Formula  Space group  Method  Volume [Å³ per atom]  experimental value
wurtzite GaAs  P63mc  r2SCAN-L  23  GaAs (F-43m): volume 22.59 Å³/atom (diffraction)